CaC2-I: calculated and measured properties

Formation energy
- lab: -59.1 kJ/mol, or -0.204 eV/atom (formation enthalpy, 298 K)
- lab: -59.8 kJ/mol, or -0.207 eV/atom (formation enthalpy, C11, 298 K)
- lab: -59.8 kJ/mol, or -0.2066 eV/atom (formation enthalpy, 298 K)
- calculated, SCAN: -0.186 eV/atom
- calculated, MACE-MPA-0 (machine-learned potential): -0.078 eV/atom
- calculated, GGA-PBEsol: 0.072 eV/atom
- calculated, B3LYP: -0.232 eV/atom
- calculated, r²SCAN: -0.213 eV/atom
- calculated, LDA: 0.167 eV/atom
- calculated, r2SCAN+rVV10: -0.185 eV/atom
- calculated, PET-OMAD-S (machine-learned potential): 0.068 eV/atom
- calculated, rev-vdW-DF2: -0.114 eV/atom
- calculated, GGA-PBE: -0.067 eV/atom
- calculated, optB88-vdW: -0.253 eV/atom
- calculated, SevenNet-l3i5 (machine-learned potential): -0.068 eV/atom

Lattice constant a
- lab: 3.88 Å (C11)
- calculated, r²SCAN: 3.872 Å
- calculated, GGA-PBE: 3.895 Å

Density
- lab: 2.22 g/cm³ (specific gravity)
- lab: 2.2 g/cm³ (298 K)
- lab: 2.27 g/cm³
- calculated, r²SCAN: 2.216 g/cm³
- calculated, GGA-PBE: 2.194 g/cm³
- calculated, B3LYP: 2.15 g/cm³

Lattice constant c
- lab: 6.37 Å (tetragonal)
- lab: 6.38 Å
- calculated, r²SCAN: 6.406 Å
- calculated, GGA-PBE: 6.398 Å

Highest zone-center phonon (calculated without LO-TO splitting)
- lab: 1864 cm⁻¹ (powder, Raman at room temperature)
- calculated, GGA-PBEsol: 1862 cm⁻¹
- calculated, GGA-PBE: 1861 cm⁻¹